Computed values

HfO2 (P4_2/nmc, No. 137) (under biaxial strain of +4.5% in the (001) plane) was studied in rev-vdW-DF2 (remark: doubtful), where its harmonic mean of the directional hole effective masses equals 1.263 m_e.
Within PBE+D3, zinc-blende GaAs (F-43m) (remark: doubtful: the gap is so narrow that the bands may be inverted) is found to have a harmonic mean of the directional hole effective masses of 0.049 m_e. Measurements on it find a hole mass of 0.45 m_e (valence band mass).
Fe2BiTiO6 (R3, No. 146) (6 GPa) was studied in r2SCAN (remark: not the ground state), where its calculated band gap equals 0.00 eV.
ZnN2H4Se (P21) was studied in r2SCAN (remark: doubtful), where its harmonic mean of the directional hole effective masses equals 0.561 m_e.
AuCu3-type Tl3Y was studied in r2SCAN, where its ⟨vF⟩ equals 6.791 10⁵ m/s.
HfZr2N3 (P21/m) was studied in WC, where its volume per atom equals 11.8 Å³ per atom.
ordered Hg0.75Zn0.25Se (P3m1, No. 156) was studied in Stillinger-Weber (force field), where its G_VRH equals 20.23 GPa, its VRH Young's modulus equals 54.11 GPa, its single-crystal elastic constant C11 equals 89.12 GPa, its single-crystal elastic constant C12 equals 44.04 GPa, its single-crystal elastic constant C13 equals 37.71 GPa and its single-crystal elastic constant C33 equals 82.58 GPa.
A sheet of WNbS4 (+1.5% equibiaxial in-plane strain) was studied in PET-OMat-S (machine-learned potential), where its energy relative to the unstrained structure equals 6.592 meV atom⁻¹ and its average in-plane stress (tensile positive) equals 2.199 N/m.
ordered Mg0.25Cd0.5Zn0.25O (P3m1, No. 156) was studied in HSE06, where its calculated smallest valence-to-conduction band gap at the same k-point equals 1.796 eV.
Within SCAN, a sheet of AuCl (+0.5% equibiaxial in-plane strain) (remark: doubtful: the differences between the cells may be largely numerical noise or rounding) is found to have an electron effective mass m* of 3.06 m_e.
A sheet of Sn4S5Se3 (+1.2% biaxial strain in its plane) was studied in HSE06@PBE, where its calculated band gap equals 1.73 eV.
TiS2 (P-3m1, No. 164) (under biaxial strain of +2% in the (0001) plane) was studied in PBE (remark: doubtful), where its DOS within ~0.2 eV of EF equals 0.150 states/eV per atom.
AlScLu2O6 (I4/m, No. 87) (4 GPa) was studied in PET-OMAD-S (machine-learned potential), where its volume per atom equals 10.8 Å³ per atom.
Within GW (G0W0@PBE), AlGa2ScO6 (R3, No. 146) is found to have a calculated band gap of 5.51 eV.
NbP2O6 (Pbca, No. 61) was studied in PBEsol, where its formation enthalpy equals -1.89 eV/atom.
cubic perovskite MnLaO3 (12 GPa) was studied in PBE, where its DOS within ~0.2 eV of EF equals 0.237 states/eV per atom, its spin polarization near EF equals -27.95 % and its maximum spin magnetic moment on a single atom equals 2.741 μB. When MnLaO3 (orthorhombic perovskite, Pnma) at ambient pressure is measured, the ordered moment is 3.87 μB (powder, for Mn, earlier experiment).
Within HSE06, a sheet of ScGe2SbS5 is found to have a calculated smallest valence-to-conduction band gap at the same k-point of 1.169 eV.
WTe2 (R3m) was studied in rev-vdW-DF2, where its single-crystal elastic constant C33 equals 40.76 GPa, its single-crystal elastic constant C44 equals 16.94 GPa and its Poisson's ratio νH in the Hill approximation equals 0.205.
Within vdW-DF-C09, AlCoNi (F-43m, No. 216) (under biaxial strain of -2.25% in the (001) plane) is found to have a calculated band gap of 0.00 eV.
Sn6O (P-31c, No. 163) was studied in MACE-MPA-0 (machine-learned potential) (remark: without LO-TO splitting), where its ω_max(Γ) equals 112 cm^-1.
Within rev-vdW-DF2, SnMgO2 (P4mm, No. 99) is found to have a calculated band gap of 1.64 eV.
ordered In0.5Ga0.5S (P-6m2, No. 187) ((0001) plane strained biaxially by +4.5%, remaining dimensions unchanged) was studied in PBE0@PBE, where its calculated band gap equals 1.76 eV.
SnSi5 (P3m1) was studied in GFN1-xTB (tight binding), where its bulk elastic modulus equals 76 GPa.
ordered MgS0.5Se0.25Te0.25 (P3m1, No. 156) was studied in GW (G0W0@PBE), where its calculated band gap equals 2.62 eV.